We ran HSEsol on the (0001) surface of HfGe2 [P6222] (16.3 Å film) and found that its calculated energy band gap is 0.0 eV. When bulk HfGe2 (Cmcm) is measured, the band gap is 0 eV (a metal, no gap).
When a 2D sheet of GeBi₂S₄ [#166] (2-layer) is calculated with HSE06, the calculated energy band gap is 1.3 eV.
We ran r²SCAN+D3(BJ) on a sheet of Sn2S3Se [Cm] (2 layers) and found that its calculated energy band gap is 1.4 eV.
We ran HSEsol on MgMo₂Si₂ [#127] and found that its calculated energy band gap is 0.0 eV.
We ran LDA on the (1 1 0) surface plane of VNiGa [#107] (slab thickness = 15.1 Å) and found that its calculated energy band gap is 0.0 eV.
We ran TASK on Ti₂VGe₆ [#21] and found that its calculated energy band gap is 0.0 eV.
When the (1 0 0) surface plane of ordered In₀.₈Al₀.₂As [#82] (slab thickness = 19.0 Å) is calculated with HSE06, the calculated energy band gap is 1.4 eV.
We ran HSE06 on the (1 1 0) surface plane of LaTa₂Ru₃ [#123] (slab thickness = 6.6 Å) and found that its calculated energy band gap is 0.0 eV.
When a (100)-oriented slab of LaNiCuSi₂ (approximately 8 Å thick, indexed in the ordered unit cell, with Ag on the outermost Cu sites) is calculated with SOGGA, the calculated energy band gap is 0.0 eV.
We ran vdW-DF3-opt2 on the (112̄0) surface plane of BaTiF₆ [#166] (slab thickness = 7.4 Å) and found that its calculated energy band gap is 4.9 eV.
When a (101̄0)-oriented slab of BaGa₅ (t ≈ 8 Å, outermost Ga atoms replaced with Au) is calculated with r²SCAN, the calculated energy band gap is 0.0 eV.
We ran r²SCAN+D3(BJ) on a 2D sheet of 1T-NbTe₂ [#164] (4-layer) and found that its calculated energy band gap is 0.0 eV. In experiments on bulk NbTe2 (C2/m), the band gap is 0 eV (a metal, no gap).
We ran HSE06 on a (110)-oriented slab of Sr₃MgIn₂ (t ≈ 9 Å, outermost In atoms replaced with Sn) and found that its calculated energy band gap is 0.0 eV.
When BSi₂P [#122] is calculated with PBEsol, the calculated energy band gap is 0.2 eV.
When Pd₈Te [#139] is calculated with HISS, the calculated energy band gap is 0.0 eV.
When Zr₂TiV₃N₈ [#8] is calculated with HSE06, the calculated energy band gap is 0.0 eV.
When a 2D sheet of ordered Hf₀.₆Zr₀.₄S₀.₄Se₁.₆ [#8] (2-layer) is calculated with r²SCAN+D3(BJ), the calculated energy band gap is 0.9 eV.
We ran HSE06 on BeCdSe₂ [#122] and found that its calculated energy band gap is 2.8 eV.
When the (0 0 1) surface plane of Sc₃Ag₂Ga₄ [#12] (slab thickness = 14.5 Å) is calculated with HISS, the calculated energy band gap is 0.0 eV.
When NiMn [#10] is calculated with HSE06, the calculated energy band gap is 0.0 eV. As measured, NiMn (L1_0, P4/mmm) has a band gap of 0 eV (a metal, no gap).
When the (110) surface of PtGe2 [Pnnm] (12.7 Å film) is calculated with r²SCAN+SOC, the calculated energy band gap is 0.0 eV. Experimentally, bulk PtGe2 (Pnnm) has a band gap of 0 eV (metallic, no gap).
When the (1 1 0) surface plane of WAgCu [#107] (slab thickness = 13.5 Å) is calculated with HSE12, the calculated energy band gap is 0.0 eV.
When the (101̄0) surface plane of IrAl₆Si₂ [#189] (slab thickness = 17.3 Å) is calculated with HSE06, the calculated energy band gap is 0.0 eV.
We ran r²SCAN on the (010) surface of Pt3Ni2Al [Cmmm] (17.4 Å film) and found that its calculated energy band gap is 0.0 eV.
When a 2D sheet of Sb₃AsS₆ [#11] (2-layer) is calculated with HSE06+D3(BJ), the calculated energy band gap is 1.1 eV.
We ran HSE06 on the (0 0 1) surface plane of MgZrSb [#129] (slab thickness = 14.7 Å) and found that its calculated energy band gap is 0.0 eV.
We ran HSE06 on the (101̄1) surface plane of HgAs₂ [#164] (slab thickness = 13.9 Å) and found that its calculated energy band gap is 0.0 eV.
We ran HSE06 on the (010) surface of TiV6Mo5 [Cmmm] (6.5 Å film) and found that its calculated energy band gap is 0.0 eV.
We ran r²SCAN+D3(BJ) on the (1 0 0) surface plane of Na₂CN₂ [#12] (slab thickness = 9.5 Å) and found that its calculated energy band gap is 3.0 eV.
We ran HSE06+D3 on Ag₂BiSbO₂S₂ [#74] and found that its calculated energy band gap is 1.2 eV.
When the (0 0 1) surface plane of AuCu₂ [#141] (slab thickness = 5.7 Å) is calculated with HSE06, the calculated energy band gap is 0.0 eV.
We ran PBEsol on a (101)-oriented slab of Ta₄FeRh (approximately 8 Å thick) and found that its calculated energy band gap is 0.0 eV.